| Crystal | Symmetry | Case | Functional | Calculated band gap [eV] | lab value |
|---|---|---|---|---|---|
| Pt2CuIn | P4/mmm | - | LDA | 0.00 | - |
| MnSe (manganese selenide) | F-43m, no. 216 | collinear AFM, moments changing sign from one (111) plane to the next | PBE | 0.50 | MnSe (F-43m): band gap = 3.4 eV (film) |
| ordered Ga0.5Al0.5N | P3m1, no. 156 | -1.5% (0001) biaxial strain | HSE06@PBE | 3.79 | - |
| ferroelectric LiNbO3 | R3c | +2.4% uniaxial strain along [11-20], other dimensions held | HSE06 | 4.83 | unstrained LiNbO3 (R3c): optical gap = 3.79 eV |
| ordered Ga0.5Al0.5As0.5Sb0.5 | P3m1, no. 156 | - | HSE06 | 0.84 | - |
| ordered Hf0.25Ti0.75Si | Pmmm, no. 47 | +1.5% (001) biaxial strain | PBEsol | 0.00 | - |
| PbSnI6 | R3 | +2.25% shear strain between [1-100] and [0001] | PBE+D3(BJ) | 0.63 | - |
| Cu1 S1 Sc1 Te1 | Pmm2, no. 25 | -1% uniaxial deformation along [001] | PBEsol | 0.00 | - |
| LaLuGa2O6 | P4/mmm | - | PBEsol | 2.90 | - |
| I1 Na1 O4 | I41/a, no. 88 | +1.2% uniaxial deformation along [110] | LDA | 1.73 | - |
| Hf1 S3 Se1 W1 | - | free-standing 2D crystal | HSE06 | 0.00 | - |
| ordered In0.75Ga0.25N | P3m1, no. 156 | -1.6% uniaxial deformation along [0001] | PBE | 0.00 | - |
| C2 Nb3 V1 | P3m1, no. 156 | shear strain of +1.5% between the [1-100] and [11-20] directions | HSE06 | 0.00 | - |
| F1 Mo1 Sb1 | P-6m2, no. 187 | - | LDA | 0.00 | - |
| Nb2AsP | Imm2 | +1% uniaxial strain along [100] | LDA | 0.00 | - |
| monoclinic MnSb2S4 | - | -1.5% (001) biaxial strain | HSEsol | 1.59 | unstrained MnSb2S4 (phase not stated): band gap = 1.0 eV (600 to 750 K, thermal gap, electrical conductivity) |
| Te3 V2 | R-3, no. 148 | +2% (0001) biaxial strain | PBEsol | 0.00 | - |
| ordered ZnSe0.25S0.75 | P-43m, no. 215 | - | PBEsol | 1.79 | - |
| ordered SnS0.25Se0.25Te0.5 | Pm, no. 6 | - | LDA | 0.60 | - |
| ordered InP0.25As0.75 | Pmm2, no. 25 | - | AM05 | 0.00 | - |
| Ba1 Br4 Sn1 | P4/nmm, no. 129 | - | HSE06@PBE | 3.43 | - |
| CuInW2O8 | P2 | -2% uniaxial strain along [001] | PBE | 0.60 | - |
| ordered PbZr0.5Ti0.5O3 | Pmm2, no. 25 | - | PBEsol0 | 4.37 | - |
| α-lithium aluminate | - | -1% (0001) biaxial strain | HSE06@PBE | 8.62 | - |
| InGa2N3 | P63mc | +3% uniaxial strain along [11-20], other dimensions held | r2SCAN | 0.79 | - |
| Ga2AsSb | R3m | +4.5% uniaxial strain along [0001], other dimensions held | r2SCAN | 0.00 | unstrained GaAs0.5Sb0.5 (alloy, F-43m): band gap = 0.81 eV |
| ordered In0.5Ga0.5Se | P63mc, no. 186 | - | r²SCAN+D3(BJ) | 0.85 | - |
| Ta1 Ti1 | Cmmm, no. 65 | +2.4% uniaxial deformation along [100] | PBEsol+SOC | 0.00 | - |
| Ge1 Hf1 O8 Ti2 | Imm2, no. 44 | cell parameters taken from HfSn2GeO8 | HSE06 | 2.71 | - |
| cubic cadmium telluride | - | - | PBEsol | 0.65 | band gap = 1.45 eV (cubic) |
| O6 Si2 Zr1 | C222, no. 21 | - | HSE06@PBE | 6.78 | - |
| ordered Ge0.25Si0.75O2 | P321, no. 150 | - | HSE06@PBE | 6.63 | - |